At the HSE06 hybrid DFT level, Cs3Sb7 in R3m shows a theoretical E_g^dir of 1.18 eV.
At the HSE06 hybrid DFT level, ordered Sr0.5Ca1.5MgP2 in P2_1 shows a theoretical E_g^dir of 2.22 eV.
According to HSE06 hybrid DFT, Li2CO3 (lithium carbonate) in Cc has a theoretical E_g^dir of 7.06 eV. As measured, Li2CO3 (C2/c) has an optical gap of 7.5 eV (roughly, between 7.1 and 7.6 eV by the onset's assumed shape, at 295 K, by reflection electron energy loss spectroscopy).
According to HSE06 hybrid DFT, CsCdAlSe3 in C2 has a theoretical E_g^dir of 3.03 eV.
At the HSEsol level, CsTlWO4 in Pnma shows a theoretical E_g^dir of 4.93 eV, a theoretical band gap including spin-orbit coupling of 4.54 eV, a crystallographic density D_x of 6.00 g/cm³ and a formation energy ΔE_cp relative to the most competing phases of 3 meV/atom.
According to PBE+U, Ba2NiO3 in Cmcm has a theoretical E_g^dir of 1.88 eV.
According to r2SCAN+rVV10, Tl2TeSe4 in Pmn2_1 has a theoretical E_g^dir of 0.75 eV.
At the HSE06 hybrid DFT level, CsYS4 in P4/nbm shows a theoretical E_g^dir of 2.23 eV.
At the HSE06 hybrid DFT level, Bi2O3 (bismuth oxide) in Cmc2_1 shows a theoretical E_g^dir of 3.38 eV. As measured, Bi2O3 (β, tetragonal, P-421c) has a band gap of 2.58 eV.
According to HSE06 hybrid DFT, BIBO (bismuth triborate) has a theoretical E_g^dir of 5.81 eV, a crystallographic density D_x of 4.73 g/cm³ and a formation energy ΔE_cp relative to the most competing phases of -7 meV/atom. Measurements on BiB3O6 (C2) find a density of 5.033 g/cm³ (α, single crystal).
At the HSE06 hybrid DFT level, Rb2Au2Sb in P-3m1 shows a theoretical E_g^dir of 1.99 eV.
According to r2SCAN meta-GGA, YCuO3 in Pnma has a theoretical E_g^dir of 0.57 eV.